Task: estimate the DFT (PBEsol) result for a (010)-oriented MnP-type PdGe surface (3.5-Å-thick slab).
Answer: work function Φ 4.80 eV

Q: What does DFT (PBEsol) give for anti-NiAs-type NbN?
A: The near-Fermi-level density of states (DOS, window half-width ≈ 0.4 eV) is 0.215 states/eV per atom.

Q: What does PET-MAD-S 1.6 (machine-learned potential) give for the (100) surface of matlockite-type BaFI (P4/nmm) (9.2 Å film)?
A: The surface energy γ is 0.39 J/m2.

Task: estimate the HSE06@PBE result for a (11-20)-oriented trigonal Al1 Ga1 N2 surface (P3m1) (4.8-Å-thick slab).
Answer: calculated E_g (direct) 2.725 eV

Q: What does PBE+D4 give for Ga4AlP5 (Imm2) (remark: doubtful: it includes the strain energy of another functional's geometry)?
A: The formation energy from the elements is -0.47 eV/atom.

Task: estimate the PET-OMat-S (machine-learned potential) result for a neutral Sb-on-Al antisite defect (SbAl) (next to 4 Sb) in orthorhombic Al1 As2 Ga3 Sb2 (Pmm2) (32 atoms per supercell, pure elements as reference).
Answer: E_f 1.67 eV

When Pd1 S6 Ta2 (C2/m) is measured, the volume is 19.25 Å³/atom (diffraction).
Q: What does PBE+D3(BJ) give for monoclinic Pd1 S6 Ta2 (C2/m)?
A: The mean atomic volume is 18.7 A^3/atom.

Task: estimate the MACE-MPA-0+D3(BJ) (machine-learned potential) result for substitutional P on the Se site (PSe) in pseudocubic CdIn2Se4 (site fraction 1/16).
Answer: ΔE_sub 1.74 eV

In the lab, TaN (phase not stated) shows a work function of 4.3 eV (film, approximate, gate metal).
Task: estimate the DFT (PBE) result for a (11-20)-oriented θ-TaN surface (P-6m2) (5.9-Å-thick slab).
Answer: work function Φ 4.37 eV

Task: estimate the DFT (PBEsol) result for orthorhombic B1 Mn1 V1 (Fmmm).
Answer: a 4.289 Å, unit-cell parameter b 7.113 Å, lattice parameter c 7.343 Å, crystallographic density D_x 6.920 g cm⁻³, mean distance to the closest neighbouring atom 2.172 Å and average nearest-neighbor distance around V (CN = 15) 2.523 Å

Q: What does DFT (PBE) give for trigonal Mo1 N2 Ta1 (P-3m1)?
A: The mean atomic volume is 10.5 A^3/atom.

Q: What does r²SCAN+D3(BJ) give for a neutral interstitial H atom (H_i) in cubic GaAs (supercell size: 32 atoms, chemical potential limit: Ga-rich) (remark: doubtful: it includes the strain energy of another functional's geometry)?
A: The E_f is 2.05 eV.

In the lab, Cr2Te3 (trigonal, Cr-deficient NiAs-type, P-31c) shows an ordered moment of 2.6 μB (for Cr, neutron diffraction).
Task: estimate the DFT (PBE) result for Cr2Te3 (R-3).
Answer: near-Fermi-level density of states (DOS, window half-width ≈ 0.4 eV) 0.347 states/eV per atom, spin polarisation in the vicinity of the Fermi level 75.88 % and maximum spin magnetic moment on a single atom 3.175 μB

Q: What does DFT (PBEsol) give for a (101)-oriented tetragonal Nd2 O2 Te1 surface (I4/mmm) (3.8-Å-thick slab)?
A: The magnetic moment is 1.20 μB per atom.

Q: What does DFT (r2SCAN) give for trigonal Al2 Ga3 N6 Sc1 (P3m1) (remark: doubtful: it includes the strain energy of another functional's geometry)?
A: The formation energy from the elements is -1.16 eV/atom.

Task: estimate the r²SCAN+rVV10 result for a neutral Ti vacancy (VTi) (site 1 of 3) in trigonal C1 N2 Ti3 (P-3m1) (supercell of 48 atoms).
Answer: near-Fermi-level density of states (DOS, window half-width ≈ 0.4 eV) 0.283 states/eV per atom